{"compound": "monoclinic Rb2AgTlF6", "space_group": "C2/m", "system": "+2% [100] uniaxial strain", "method": "M08-SO", "theoretical E_g [eV]": 5.90}
{"compound": "alpha-CdSO4", "method": "r2SCAN", "theoretical E_g [eV]": 4.01}
{"compound": "tetragonal La2CoIn8", "space_group": "P4/mmm", "method": "r2SCAN", "theoretical E_g [eV]": 0.00}
{"compound": "ZnAl2Se4", "space_group": "R-3m", "method": "evGW@r²SCAN", "theoretical E_g [eV]": 2.38, "measured": "ZnAl2Se4 (I-4): band gap = 3.52 eV (13 K, optical energy gap)"}
{"compound": "hexagonal LaBiIn2O6", "space_group": "P-6m2", "method": "HSE06", "theoretical E_g [eV]": 2.41}
{"compound": "rhombohedral MgSc2Te4", "space_group": "R-3m", "method": "GW (G0W0@r²SCAN)", "theoretical E_g [eV]": 1.88}
{"compound": "monoclinic CaAgAsS4", "space_group": "C2", "method": "B1WC", "remark": "doubtful: the cells may differ in a second way, such as a distortion that only some of them made, so their differences needn't come from the stated change", "theoretical E_g [eV]": 2.07}
{"compound": "rhombohedral Co3Ni", "space_group": "R-3m", "system": "+3% isotropic strain within the (0001) plane", "method": "PBEsol", "theoretical E_g [eV]": 0.00}
{"compound": "B2 RhIn", "system": "+1.5% isotropic strain within the (001) plane", "method": "HSE06", "theoretical E_g [eV]": 0.00}
{"compound": "tetragonal FePd8", "space_group": "I4/mmm", "system": "using the FeAu8 cell parameters", "method": "PBEsol", "theoretical E_g [eV]": 0.00}
{"compound": "tetragonal HfRh4Ag2Si", "space_group": "P4/mmm", "system": "using the HfRh4Zn2Si cell parameters", "method": "r2SCAN", "theoretical E_g [eV]": 0.00}
{"compound": "monoclinic C13H11Br2N2Sb", "space_group": "Cm", "method": "DD-r²SCANH", "theoretical E_g [eV]": 4.18}